optB88-vdW gives RuAsI [P-6m2] (on the lattice of MoAsI) an electronic density of states near the Fermi level (within about 0.2 eV) of 0.964 states/eV per atom, a spin polarisation near the Fermi level of -26.05 % and a largest local magnetic moment (spin contribution) of 0.997 Bohr magnetons.
DFT (PBEsol) predicts that LuScSi2O7 [C2] has a ΘD (elastic) of 542.5 K and a hole effective mass mh* harmonically averaged over directions of 2.529 mₑ.
PET-MAD-S 1.6 (machine-learned potential) gives ZrTiN2 [C2/m] (-1.5% uniaxial strain along [001]) an atomic volume of 10.8 Å³/atom.
Experimentally, WSSe (Janus 2H-type monolayer, P3m1) has a highest zone-centre phonon of 423 cm⁻¹ (monolayer, 10 K, Raman). GFN1-xTB (tight binding) gives WSSe [P-3m1] (+1.5% uniaxial strain along [11-20], other dimensions held) (remark: without LO-TO splitting) a top zone-centre optical mode of 422 1/cm.
SevenNet-l3i5+D3(BJ) (machine-learned potential) predicts that LaCu2AlO4 [C2/m] has an atomic volume of 13.6 Å³/atom.
MACE-MPA-0 (machine-learned potential) gives HgLu2O4 [I4/mmm] a formation energy from the elements of -1.95 eV per atom.
DFT (PBE) predicts that Pb2SeTe [P-4m2] has an atomic volume of 44.9 Å³/atom.
DFT (PBEsol) predicts that nickel monosilicide [Cmmm] (on the lattice of TiSi) has an electronic density of states near the Fermi level (within about 0.2 eV) of 0.769 states/eV per atom and a largest local magnetic moment (spin contribution) of 0.000 Bohr magnetons.